Q: What does HSE give for Dy2CuGa (P4/mmm) (remark: not the ground state)?
A: The net spin moment is 2.64 μB per atom.

Task: estimate the r²SCAN result for TiPd3 (I4/mmm).
Answer: average volume per atom 14.8 Å³ per atom
Measurements on TiPd3 (Pm-3m) find a volume of 13.94 Å³/atom (diffraction).

Q: What does HSE give for gallium at the phosphorus position in wurtzite-derived Mg$_{2}$PN$_{3}$ (1 out of 6)?
A: The calculated largest E$_{g}$ near the Fermi energy is 3.243 eV, the total spin moment m$_{s}$ of the cell is 2 μ_B and the maximum local spin moment is 0.581 μ_B.
In the lab, undoped Mg2PN3 (Cmc21) shows a band gap of 5.3 eV (powder, N K-edge X-ray emission and absorption spectroscopy).

Q: What does r²SCAN give for a (110) film of HgSb2 (about 10 Å thick, with P for the outermost Sb)?
A: The work function is 4.83 eV.

Task: estimate the r²SCAN result for the (10$\bar{1}$0) facet of NiPdF$_{6}$ (R$\bar{3}$) (7.1-Å-thick slab).
Answer: maximum local spin moment 1.738 μ_B

Q: What does HSE give for fluorine at the carbon position (9-fold site) in CrTiC (P$\bar{6}$2m) (1 out of 9) (remark: doubtful)?
A: The total spin moment m$_{s}$ of the cell is 9.015 μ_B and the maximum local spin moment is 1.920 μ_B.

Task: estimate the GGA-PBEsol result for silver at the nickel position in NiPt$_{2}$Fe (P4/mmm) (1 out of 8).
Answer: near-Fermi-level density of states (DOS, window half-width ≈ 0.4 eV) 0.939 states/eV per atom, spin polarisation in the vicinity of the Fermi level -52.96 %, total spin moment m$_{s}$ of the cell 36.92 μ_B and maximum local spin moment 3.204 μ_B

Task: estimate the HSE result for a neutral H interstitial in W3MoC2 (P2/m) (36-atom cell).
Answer: near-Fermi-level density of states (DOS, window half-width ≈ 0.4 eV) 0.408 states/eV per atom